Calculated properties

compound	space group	system	theory	remark	result	experimental value
Zn3Be8SiTe12	P1	-	r²SCANh	-	calculated Eg 1.1 eV	-
SnCr7Al7TlSb8O48	#1	-	r²SCAN+U	-	calculated Eg 0.6 eV	-
Sn3Se4	R-3m	-	r²SCAN+rVV10	-	density ρ 6.03 g/cm³; decomposition energy ΔEd (compound minus competing phases) 39 meV atom⁻¹; atomization energy per atom 3.45 eV atom⁻¹; N(EF) 0.35 per eV per atom	-
ZnAs2O4	#128	-	r²SCAN+rVV10	-	atomic volume 15 A^3/atom	ZnAs2O4 (P21/c): volume = 14.33 Å³/atom (diffraction)
Zn9Ge8Ta2O30	#148	-	r2SCAN meta-GGA	-	calculated Eg 3.4 eV	-
Li8Cd4InSn2SbTe16	Pm	-	r2SCAN meta-GGA	-	shear modulus of elasticity 10 GPa; E 26 GPa	-
Mn4Al4Ge	P4/nmm	(001) surface	r2SCAN meta-GGA	-	vacuum work function 4.7 eV	-
Hg2Zn2TeSe3	C2	-	r²SCAN+rVV10	-	density ρ 6.93 g/cm³; decomposition energy ΔEd (compound minus competing phases) 47 meV atom⁻¹; atomization energy per atom 2.39 eV atom⁻¹	-
Au2PdSe	#63	-	r2SCAN meta-GGA	-	net magnetic moment μ 0.0 μB/atom	-
Al2LiSbTe2	#119	-	HSE06+D3	-	heat of formation -0.6 eV atom⁻¹	-
Pd9Co4Fe3Mn2	#123	-	r2SCAN meta-GGA	-	density ρ 10.06 g/cm³; decomposition energy ΔEd (compound minus competing phases) 101 meV atom⁻¹; atomization energy per atom 4.38 eV atom⁻¹; N(EF) 0.76 per eV per atom	-
CuNi2Co3	#123	-	r2SCAN meta-GGA	the magnetic order is undecided	maximum local magnetic moment 2.00 μ_B; spontaneous magnetization 1.22 T; absolute DOS spin polarization at EF 62 %; magnetic energy difference ΔE = E_other − EFM (lowest-energy other order) 3 meV per magnetic atom	-
YNaCs2H6	#225	-	HSE06 hybrid DFT	-	calculated Eg 3.9 eV	-
Cs6AgI5	P-3m1	interstitial H	the study of a defect (r²SCAN+rVV10, against HSE06's band edges)	-	formation energy of the defect with the Fermi level at mid-gap, under growth conditions that favour it 1.29 eV; ΔE_form(H_i, q = +1) at the VBM -0.16 eV	-
GaFe10B3	#225	-	r2SCAN meta-GGA	-	net magnetic moment μ 1.7 μB/atom	-
KNaUSiO6	P42/m	-	r2SCAN meta-GGA	-	bulk modulus 73 GPa	-
Pd6DyNaO8	#200	-	HSE06 hybrid DFT	4f levels left out	calculated minimum vertical gap between the valence and conduction bands 0.47 eV	-
Li2GaAlO4	R-3m	-	r2SCAN meta-GGA	-	atomic volume 8 A^3/atom	-
Cu3AgO4	#10	-	HSE06 hybrid DFT	the magnetic order is undecided	maximum local magnetic moment 0.70 μ_B; spontaneous magnetization 0.00 T	-
La3PbSb4Se4S8	#6	-	r²SCAN+rVV10	-	density ρ 5.62 g/cm³; decomposition energy ΔEd (compound minus competing phases) 73 meV atom⁻¹; atomization energy per atom 4.23 eV atom⁻¹; N(EF) 0.17 per eV per atom	-
W2TiB4	#131	(113) surface plane	r2SCAN meta-GGA	-	surface energy σ 2.8 J/m2	-
Tl2Ge6S7	Cm	-	vdW-DF3-opt2	-	heat of formation -0.3 eV atom⁻¹	-
NbRb3TeS3	#26	-	HSE06 hybrid DFT	-	calculated minimum vertical gap between the valence and conduction bands 2.03 eV	-
Ga2CuCa3P3S	#160	-	r2SCAN meta-GGA	-	atomic volume 21 A^3/atom	-